Computed values

crystal	symmetry	system	measured	theory	remark	result
spinel hafnium(IV) nitride	-	V_N⁰, 28-atom supercell, N-rich conditions	-	PET-MAD-S 1.6+D3(BJ) (machine-learned potential)	-	formation energy 5.1 eV
β-GaAlO3(100) surface	C2/m, monoclinic	11.8 Å thick	-	SevenNet-l3i5 (machine-learned potential)	-	surface formation energy 0.6 J/m^2
RbLi2H3(11-20) surface	P-3m1, trigonal	8.3 Å thick	-	HSE06 hybrid DFT	doubtful: the cells may differ in a second way, such as a distortion that only some of them made, so their differences needn't come from the stated change	ionization potential (IP) 4.0 eV
CsRb3As4O8	Pm	-	-	r2SCAN meta-GGA	doubtful	electron band mass 2.81 m_e
potassium monofluorophosphate	Pnma, orthorhombic	-	a = 7.543, b = 5.953, c = 10.16 Å (Structure determination, on the paper's own axes)	r2SCAN meta-GGA	-	lattice constant a 7.546 angstrom; lattice parameter b 5.930 angstrom; cell length c 10.06 angstrom; density 2.599 g/cc; average nearest-neighbor distance 1.855 angstrom; K–neighbour distance averaged over the 7 closest atoms 2.835 angstrom
VNiSi(110) surface	F-43m, cubic	7.8 Å thick	-	WC	-	ionization potential (IP) 4.6 eV
YbSi	Cmcm	(001) surface, 5.8 Å film	-	r2SCAN meta-GGA	4f levels left out	calculated energy band gap 0.0 eV
FeCo2Se4(001) surface	C2/m, monoclinic	5.4 Å thick	-	DFT (PBE)	-	average nearest-neighbor distance 2.258 angstrom; slab thickness between the outermost nuclei 4.398 angstrom; shortest interatomic distance 2.234 angstrom